Simulation summary

Task: estimate the r2SCAN meta-GGA result for monoclinic ScTaO4 (scandium tantalate) in C2/c.
Answer: cell volume per atom 11 Å³/atom

Q: What does r2SCAN meta-GGA give for orthorhombic GeO48Si23 in Cmmm (no spin)?
A: The cell volume per atom is 8 Å³/atom.

Task: estimate the r2SCAN+rVV10 result for orthorhombic NaGaBr4 (sodium tetrabromogallate) in Pnma.
Answer: cell volume per atom 31 Å³/atom

Q: What does r2SCAN meta-GGA give for Mg7Pd2Ga2 in C2/m?
A: The cell volume per atom is 19 Å³/atom.

Task: estimate the r2SCAN meta-GGA result for tetragonal MnPt6Zr in P4/mmm.
Answer: cell volume per atom 16 Å³/atom

Task: estimate the r2SCAN meta-GGA result for hexagonal ErPdSn in P-62m.
Answer: cell volume per atom 21 Å³/atom

Q: What does r2SCAN meta-GGA give for orthorhombic C2Cr2V in Cmcm?
A: The cell volume per atom is 10 Å³/atom.
In the lab, C2Cr2V (Cmcm) shows a volume of 9.27 Å³/atom (diffraction).

Q: What does r2SCAN meta-GGA give for Fe5Pd7 in C2/m?
A: The cell volume per atom is 14 Å³/atom.

Task: estimate the r2SCAN meta-GGA result for tetragonal Al3Co2 in I4/mmm.
Answer: cell volume per atom 12 Å³/atom

Q: What does r2SCAN meta-GGA give for monoclinic BaF8Sc2 in C2/m?
A: The cell volume per atom is 12 Å³/atom.

Q: What does r2SCAN meta-GGA give for tetragonal CaO4Ru in I4_1/a?
A: The cell volume per atom is 13 Å³/atom.

Q: What does r2SCAN meta-GGA give for Pa3Mn2Al3 in Cmcm?
A: The cell volume per atom is 20 Å³/atom.

Q: What does r2SCAN meta-GGA give for cubic BN3ScZr3 in Pm-3m?
A: The cell volume per atom is 12 Å³/atom.

Task: estimate the HSE06 hybrid DFT result for tetragonal La2NbO8Ta in I-4m2 (no spin).
Answer: cell volume per atom 16 Å³/atom

Q: What does r2SCAN+rVV10 give for Zn2SbI in I-42d?
A: The cell volume per atom is 30 Å³/atom.

Q: What does r2SCAN+U give for triclinic Ge2NiO12Te2 in P-1?
A: The cell volume per atom is 12 Å³/atom.